First-principles data

formula	symmetry	case	method	remark	result	lab value
NaSr2InI2Br4	P1	-	r2SCAN	-	atomic volume 39.5 Å3/atom	-
Ir2PdIn2Ga	I4mm	-	PBEsol	-	density of electronic states g(E) within roughly 0.4 eV on either side of the Fermi level 0.279 states/eV per atom; polycrystalline shear modulus in the Voigt-Reuss-Hill approximation 51.39 GPa; Young's modulus (Voigt–Reuss–Hill average) 141.0 GPa; highest Γ-point phonon frequency of the simulation cell 214.7 cm-1; energy relative to the composition-weighted average of Ir2PdGa3 and Ir2PdIn3 in their P4/mmm forms 30.34 meV atom⁻¹; Hill-averaged Poisson ratio 0.372	-
Ti2Pt2GePb	R3m	-	r2SCAN	doubtful	ε_s 25.4	-
MgSiPSb	Cc	-	PBEsol	-	polycrystalline shear modulus in the Voigt-Reuss-Hill approximation 23.73 GPa; Young's modulus (Voigt–Reuss–Hill average) 62.79 GPa; highest Γ-point phonon frequency of the simulation cell 462.2 cm-1; Hill-averaged Poisson ratio 0.323; polycrystalline P-wave velocity 5.141 km/s; polycrystalline shear wave velocity 2.629 km/s	-
Al2Pd3Zn	P4/mmm	-	AM05	-	atomic volume 13.9 Å3/atom	-
YZrP2	P4/mmm	-	PBEsol	-	density of electronic states g(E) within roughly 0.2 eV on either side of the Fermi level 0.336 states/eV per atom; Fermi velocity averaged over the Fermi surface 7.292 10⁵ m/s; polycrystalline shear modulus in the Voigt-Reuss-Hill approximation 74.27 GPa; Young's modulus (Voigt–Reuss–Hill average) 184.1 GPa; C11 205.9 GPa; C12 113.6 GPa	-
YCuIn	P6_3/mmc	-	MACE-MPA-0 (machine-learned potential)	-	polycrystalline shear modulus in the Voigt-Reuss-Hill approximation 32.40 GPa; Young's modulus (Voigt–Reuss–Hill average) 82.08 GPa; C11 122.0 GPa; C12 57.61 GPa; C13 31.89 GPa; C33 70.81 GPa	-
NiCuAl	Cmcm	+2.4% biaxial strain in the (010) plane	PET-OMat-S (machine-learned potential)	-	strain energy 10.82 meV atom⁻¹; average in-plane stress (tensile positive) 5.765 GPa	-
PdAl2	Fm-3m	+1.2% biaxial strain in the (001) plane	PBEsol	-	minimum optical phonon frequency ω_min at the Γ point (imaginary modes negative) 235.7 cm-1	-
CaCoOS	Cmc2_1	-	HSE06	-	largest single-site spin moment (m_max) 2.443 Bohr magnetons	CaCoOS (P63mc): ordered moment = 2.72 μB (for Co, 8 K, neutron powder diffraction)
ScTiIr2	Cmmm	-	MACE-MPA-0 (machine-learned potential)	doubtful: it relaxed to a cell whose proportions differ from the given one's by over 8%	heat of formation -0.88 eV/atom	-
Al4P3As	P-4m2	+1.6% uniaxial strain along [100], other dimensions held	LDA	-	calculated energy band gap 1.27 eV	-
ThSi2-type YSi2	-	+1% biaxial strain in the (001) plane	PET-OMat-S (machine-learned potential)	-	atomic volume 19.4 Å3/atom	unstrained YSi2 (P6/mmm): volume = 17.71 Å³/atom (diffraction)
Mg2Ta2Ti	I4/mmm	-	optB88-vdW	-	density of electronic states g(E) within roughly 0.2 eV on either side of the Fermi level 0.957 states/eV per atom	-
Ga3PAsSb	Cm	on the lattice of Al3PAsSb	evGW0@r²SCAN	-	calculated minimum direct energy gap 1.343 eV	-
Ba2Zn2O2SeTe	P3m1	-	PBEsol	-	heat of formation -1.72 eV/atom	-
MgLu2Al7	P-4m2	-	PET-OMat-S (machine-learned potential)	-	polycrystalline shear modulus in the Voigt-Reuss-Hill approximation 18.07 GPa; Young's modulus (Voigt–Reuss–Hill average) 49.54 GPa; C11 76.68 GPa; C12 65.83 GPa; C13 45.26 GPa; C33 111.9 GPa	-
ScGaAl2N4	Cm	-2% uniaxial strain along [001]	DD-RSH-CAM	-	calculated energy band gap 4.89 eV	-
PtSi4C4Sn	P3m1	-	PET-OMat-S (machine-learned potential)	-	polycrystalline shear modulus in the Voigt-Reuss-Hill approximation 65.06 GPa; Young's modulus (Voigt–Reuss–Hill average) 171.7 GPa; C11 277.7 GPa; C12 86.53 GPa; C13 76.12 GPa; C33 410.4 GPa	-
WSi	P213	-	HSE06	-	density of electronic states g(E) within roughly 0.2 eV on either side of the Fermi level 0.419 states/eV per atom	-
ordered Ge0.5Si3.5C	R3m	at 6 GPa	SG4	-	density of electronic states g(E) within roughly 0.2 eV on either side of the Fermi level 0.187 states/eV per atom	-
RbVF3	Pm-3m	-	PBEsol	-	largest single-site spin moment (m_max) 2.323 Bohr magnetons	-
Ag2CdSnSe4	I-42m	-	PBEsol	without LO-TO splitting	maximum zone-center phonon frequency (no LO-TO splitting) 221 cm-1	-
Al3NP2	C222	-	PBEsol	-	atomic volume 16.4 Å3/atom	-